When ordered CsMgP₀.₅As₀.₅ (P4mm) is calculated with r2SCAN (remark: doubtful), the hole mass (harmonic mean over directions) is 0.825 m_e. We ran mBEEF on Hf₄ON (Cmmm) (with the lattice vectors of Hf₄CN) and found that its density of states within about 0.2 eV of the Fermi level is 0.394 states/eV per atom. When RhGeO₄ (Cmmm) (+2% [010] uniaxial strain, lateral dimensions fixed) is calculated with MACE-MPA-0 (machine-learned potential), the energy relative to the unstrained cell is 4.421 meV/atom and the uniaxial stress, positive in tension is 6.656 GPa. When CdAlSiN₃ (P2₁) is calculated with r2SCAN, the volume is 11.3 Å³ per atom. When Y2GaSi2 (Immm) is calculated with r²SCAN+D3(BJ)-ATM, the volume is 20.2 Å³ per atom. When TaTi₃Si₂Ge₂ (Pmmm) is calculated with HSE06, the density of states within about 0.2 eV of the Fermi level is 0.448 states/eV per atom. When Zr₂TaIr (Cmmm) is calculated with HSE06, the volume is 18.9 Å³ per atom. We ran PBEsol on HfZr3Pt8 (Immm) and found that its lowest optical phonon at the zone centre (negative if imaginary) is -43.55 cm⁻¹. When Rb₂SnAs₂ (Ibam) is calculated with HSE06, the lattice constant a is 7.539 Å, the lattice constant b is 14.10 Å, the lattice constant c is 6.982 Å, the density is 3.933 g/cm³, the mean distance to the nearest neighbour is 3.010 Å and the mean distance from Sn to its 4 nearest neighbours is 2.637 Å. In experiments on Rb2SnAs2 (Ibam), a = 7.454, b = 13.974, c = 6.942 Å (diffraction, on the paper's own axes). When Cd2Hg2SeS2Te (Pm) (+2% uniaxial strain along [010]) is calculated with PBEsol, the theoretical band gap is 0.00 eV. We ran r2SCAN on Zr4IrCu (Cmmm) (remark: without LO-TO splitting) and found that its highest zone-center phonon frequency is 231 cm⁻¹. We ran PBEsol+DMFT on niobium (Fddd) and found that its largest lasting moment of a d shell in the paramagnet is 0.112 μB, its largest instantaneous moment of a d shell is 1.740 μB and its mass enhancement of the quasiparticles is 1.118. When Pb₅ZnS₃Se₃ (R3) is calculated with MACE-MPA-0 (machine-learned potential) (remark: without LO-TO splitting), the highest zone-center phonon frequency is 202 cm⁻¹. We ran r2SCAN on Ni4N (Pm-3m) (-2.4% biaxial strain in the (001) plane) and found that its density of states within about 0.2 eV of the Fermi level is 1.355 states/eV per atom, its spin polarisation near the Fermi level is -62.31 %, its largest spin moment on one atom is 0.771 μB, its energy relative to the unstrained cell is 17.17 meV/atom and its mean in-plane stress, positive in tension is -11.98 GPa. When V₂CN (Amm2) is calculated with HSE06, the density of states within about 0.4 eV of the Fermi level is 0.256 states/eV per atom, the shear modulus (Hill average) is 152.1 GPa, the Young's modulus (Hill average) is 391.1 GPa, the Poisson's ratio (Hill average) is 0.286, the longitudinal speed of sound in a polycrystal is 9.406 km/s and the transverse speed of sound in a polycrystal is 5.150 km/s. We ran optB88-vdW on W₃Te₄S₂ (P1) and found that its formation energy is -0.31 eV per atom.